| compound | symmetry | system | experiment | functional | result |
|---|---|---|---|---|---|
| NiTi2Si6 | C222 | NSP calculation | - | PBE | heat of formation -0.35 eV atom⁻¹ |
| Gd4O3N2 | Cm | - | - | PBE | maximum atomic magnetic moment μ_max 6.78 Bohr magnetons; magnetic polarization J 0.00 T; energy of the lowest non-ferromagnetic order relative to the ferromagnetic state -10 meV per magnetic atom |
| Cu2Ni5Y12 | Imm2 | - | - | r2SCAN | maximum atomic magnetic moment μ_max 0.12 Bohr magnetons; magnetic polarization J 0.06 T; Fermi-level spin polarization magnitude 20 %; energy of the lowest non-ferromagnetic order relative to the ferromagnetic state 12 meV per magnetic atom |
| MnNiSe2 | P-3m1 | - | - | r2SCAN | maximum atomic magnetic moment μ_max 4.23 Bohr magnetons; magnetic polarization J 0.49 T; energy of the lowest non-ferromagnetic order relative to the ferromagnetic state 108.6 meV per magnetic atom |
| ThCs2Br6 | Fm-3m | - | - | HSEsol | calculated E_g 5.30 eV |
| Ag2CuMnO4 | C2 | - | - | PBE | magnetic moment 0.25 μB per atom |
| Ag2CuVTe4 | P-42m | - | - | HSE06 | calculated minimum direct band gap 1.26 eV |
| ZnRhLu | Pnma | - | - | r2SCAN | volumetric mass density 10.68 g/cm³; signed distance to the hull of all other phases (positive above) -43 meV atom⁻¹; E_coh per atom 4.52 eV atom⁻¹; total density of states (TDOS) at E_F 0.44 per eV per atom |
| MgP4 | P21/c | gap: HSE06, wavelength: 589, thickness: 500 | - | r2SCAN with independent particles and HSE06's gap | polarization anisotropy of the absorption onset 0.55 eV; α(589 nm) 2.01 per μm; maximum theoretical power conversion efficiency (PCE) of a solar absorber layer 500 nm thick 18.9 %; independent-particle electronic dielectric constant 8.85 |
| BaNbO3Br | I4mm | - | - | r2SCAN+rVV10 | magnetic moment 0.00 μB per atom |
| ordered V3Sn0.5Si0.5 | Pm-3 | - | - | PBE | heat of formation -0.24 eV atom⁻¹ |
| Ru3NbB | Pm-3m | - | - | PBE | magnetic moment 0.00 μB per atom |
| caesium sulphide | Fm-3m | - | Cs2S (Pnma): volume 39.93 Å³/atom (diffraction) | PBE | volume 46.3 A^3/atom |
| tricalcium dinitride | R-3c | - | - | HSE06 | magnetic moment 0.00 μB per atom |
| Th2Te5Se | Pmmn | - | - | r2SCAN | volumetric mass density 6.68 g/cm³; signed distance to the hull of all other phases (positive above) 11 meV atom⁻¹; E_coh per atom 4.46 eV atom⁻¹ |
| CrSrO2 | P4/mmm | - | - | PBE0 | maximum atomic magnetic moment μ_max 2.85 Bohr magnetons; magnetic polarization J 0.00 T; energy of the lowest non-ferromagnetic order relative to the ferromagnetic state -254 meV per magnetic atom |
| HfLuSbO6 | P312 | - | - | HSE06 | magnetic moment 0.00 μB per atom |
| LaWMo3N5 | Pmmm | - | - | r2SCAN | magnetic moment 0.00 μB per atom |
| SnPbTl2F6 | R3 | - | - | r2SCAN+rVV10 | volume 19.1 A^3/atom |
| lithium tetrathioantimonate | I-43m | - | - | HSE06 | volume 20.0 A^3/atom |
| HgPd2Hf2 | P4/mbm | - | - | r2SCAN | volume 18.7 A^3/atom |
| B4H4S6 | P1 | - | - | r2SCAN+D4 | volumetric mass density 1.61 g/cm³ |
| LiBeBO3 | P1 | - | - | an optimally tuned hybrid | calculated E_g 10.27 eV |
| CrRbF3 | C2/c | transition: Curie | - | r2SCAN+U fit to orders, mean field | mean-field estimate of the Curie point from J_ij fitted to spin-configuration energies 129 K |
| MnCoLu4O8 | P2/m | - | - | r2SCAN+U | volume 12.0 A^3/atom |
| Ti5Ca2O12 | P-1 | - | - | r2SCAN | calculated E_g 2.83 eV |
| BiSnAsTe | P3m1 | - | - | r2SCAN+rVV10 | volume 31.6 A^3/atom |
| LaCu2BS4 | I-42m | gap: HSE06, wavelength: 589, thickness: 500 | - | r2SCAN with independent particles and HSE06's gap | independent-particle electronic dielectric constant 7.59 |
| Zn2B2O5 | P-1 | - | - | HSE06 | calculated minimum direct band gap 5.79 eV |
| CsBi2ClF6 | P-3m1 | - | - | HSE06 | calculated E_g 5.87 eV |
| PdV4P5 | P63/mmc | - | - | r2SCAN | magnetic moment 0.00 μB per atom |
| Rh3Y8Si9 | Pm | - | - | r2SCAN | magnetic moment 0.03 μB per atom |